Calculated properties

LiSr2AlSi2 in P-4m2, no. 115 by DFT-PBE => density 3.10 g/cc, energy relative to competing phases -17 meV atom⁻¹, cohesive energy 3.31 eV per atom, electronic density of states at the Fermi level N(E_F) 0.17 per eV per atom
CaSnSiO5 in C2/c by DFT-r2SCAN => density 4.52 g/cc, energy relative to competing phases -3 meV atom⁻¹, cohesive energy 5.78 eV per atom; vs measured: density 4.3 g/cm³ (malayaite)
Li2U4O13 in I4/mmm, no. 139 by r2SCAN+U => calculated min. direct gap 2.12 eV
GdY3S3 in Pm-3m, no. 221 by DFT-r2SCAN => density 5.19 g/cc, energy relative to competing phases 44 meV atom⁻¹, cohesive energy 5.50 eV per atom, electronic density of states at the Fermi level N(E_F) 0.36 per eV per atom
distorted inverse spinel LiCuVO4 by r2SCAN+U => maximum local magnetic moment 0.67 μB, J_s 0.00 T, energy advantage of parallel spin alignment over the best alternative arrangement -3 meV per magnetic atom; vs measured: ordered moment 0.31 μB (orthorhombically distorted inverse spinel, single crystal, for Cu, elastic neutron diffraction), saturation moment per atom 0.1643 μB (single crystal, in a saturating field, along c, 1.3 K, pulsed-field magnetisation)
FeRhF6 in R-3 by r2SCAN+U fit to orders => magnon bandwidth W from a fit to the energies of magnetic configurations 4 meV, Weiss temperature θ from a fit to spin-configuration energies 29 K, spin-wave stiffness D from energy mapping 17 meV Å²
SrPd2Pt6Te in P6/mmm by DFT-r2SCAN => formation enthalpy -0.2 eV per atom
AgTaO3 in R-3c, no. 167 by DFT-r2SCAN => density 9.23 g/cc, energy relative to competing phases -1 meV atom⁻¹, cohesive energy 6.10 eV per atom; vs measured: AgTaO3 (perovskite type): density 9.244 g/cm³ (X-ray cell volume)
Pd(BF4)F in Cmcm, no. 63 by DFT-r2SCAN => formation enthalpy -2.3 eV per atom
KFeCuAs2 in I-4m2, no. 119 by DFT-r2SCAN => energy relative to competing phases -9 meV atom⁻¹, electronic density of states at the Fermi level N(E_F) 0.44 per eV per atom
SrV2O6 in Cmc2_1, no. 36, NSP calculation by r2SCAN+rVV10 => formation enthalpy -2.8 eV per atom
GdLuAsS in R3m, no. 160 by DFT-r2SCAN => formation enthalpy -2.0 eV per atom
Cs3K2Co2F12 in Pm by r2SCAN+U => density 4.00 g/cc, energy relative to competing phases 28 meV atom⁻¹
LaInBr4 in Pmc2_1, no. 26 by optB86b-vdW => net magnetization 0.0 Bohr magnetons per atom
LaRhO3 in Pnma by DFT-PBE => density 7.53 g/cc, energy relative to competing phases -29 meV atom⁻¹, cohesive energy 5.98 eV per atom; vs measured: density 7.866 g/cm³ (perovskite, from unit-cell volume)
CsCrO2 in I-42d by DFT-r2SCAN => density 4.97 g/cc, energy relative to competing phases 141 meV atom⁻¹, cohesive energy 4.35 eV per atom, electronic density of states at the Fermi level N(E_F) 0.21 per eV per atom
Pb4Cu3TcO12 in R3, no. 146 by DFT-r2SCAN => density 8.83 g/cc, energy relative to competing phases 118 meV atom⁻¹, cohesive energy 4.18 eV per atom, electronic density of states at the Fermi level N(E_F) 0.08 per eV per atom
Li2Mn3CuP3 in P4/nmm, no. 129 by DFT-r2SCAN => density 4.01 g/cc, energy relative to competing phases 9 meV atom⁻¹, cohesive energy 3.61 eV per atom
BaHfCl6 in R-3, no. 148 by r2SCAN+rVV10 => K_0 20 GPa
BaInSn in P-6m2, no. 187 by DFT-r2SCAN => density 5.81 g/cc, energy relative to competing phases 11 meV atom⁻¹, cohesive energy 3.26 eV per atom, electronic density of states at the Fermi level N(E_F) 0.38 per eV per atom
TlCrSe2 in R3m by DFT-HSE06 => maximum local magnetic moment 3.08 μB, J_s 0.00 T
YHf4TaGa4 in Pm, no. 6 by DFT-r2SCAN => G-modulus 71 GPa, Young's modulus E 178 GPa
HfSe2S in P2_1/m, no. 11 by r2SCAN+rVV10 => mean atomic volume 23 Å^3/atom
Ca2Mn2CoAs3 in Cmcm, no. 63 by DFT-r2SCAN => formation enthalpy -0.8 eV per atom